| formula | symmetry | case | method | remark | result | lab value |
|---|---|---|---|---|---|---|
| MnTe | P63/mmc | - | HSEsol | - | largest spin moment on one atom 4.274 μB | ordered moment 4.62 μB (for Mn, at 2 K, by neutron diffraction, on a single crystal) |
| Tl₂VCS | P6̄m2, hexagonal | antiferromagnetic order between adjacent (101̄0) planes | LDA | doubtful | largest spin moment on one atom 0.000 μB | - |
| cobalt monogermanide | Pm3̄m, cubic | - | HSE06 | - | largest spin moment on one atom 1.184 μB | - |
| Na2InCrO4 | C2/m | +1.5% biaxial strain in the (001) plane, other dimensions held | PBE | - | largest spin moment on one atom 2.855 μB; energy relative to the unstrained cell 3.512 meV/atom; mean in-plane stress, positive in tension 3.429 GPa | - |